monoclinic GeSiO₄ in Cm, No. 8, (100) in-plane biaxial strain of -3% by HSE06@PBE → calculated VBM–CBM gap 6.02 eV
orthorhombic Nb₈C₃N₅ in Amm2, No. 38 by DFT (PBEsol) → V/N 10.9 Å³/atom
Mg2CdHgTe4 in Cm by mBJ → calculated direct gap Eg,dir 1.776 eV
orthorhombic lithium aluminum telluride in Amm2, No. 38 by PBE+D3(BJ) → calculated VBM–CBM gap 0.00 eV
wurtzite cuprous iodide, uniaxial strain ∥ [0001]: -0.8% by WC → V/N 26.6 Å³/atom; vs experiment: unstrained CuI (P63mc): volume = 28.51 Å³/atom (diffraction)
wurtzite aluminum arsenide, (101̄0) in-plane biaxial strain of -1% by SevenNet-l3i5+D3(BJ) (machine-learned potential) → V/N 22.5 Å³/atom; vs experiment: unstrained AlAs (F-43m): volume = 22.67 Å³/atom (diffraction)
argutite (germanium oxide) by DFT (PBE) (remark: doubtful) → formation energy from the elements -1.59 eV atom⁻¹; vs experiment: formation enthalpy = -580.1 kJ/mol (298.15 K)
cubic FeNi₃ in Fm3̄m, No. 225 by DFT (PBE) → net magnetization 1.12 μB per atom; vs experiment: FeNi3 (Cu3Au type, Pm-3m): saturation moment per atom = 1.2 μB (ordered, approximate)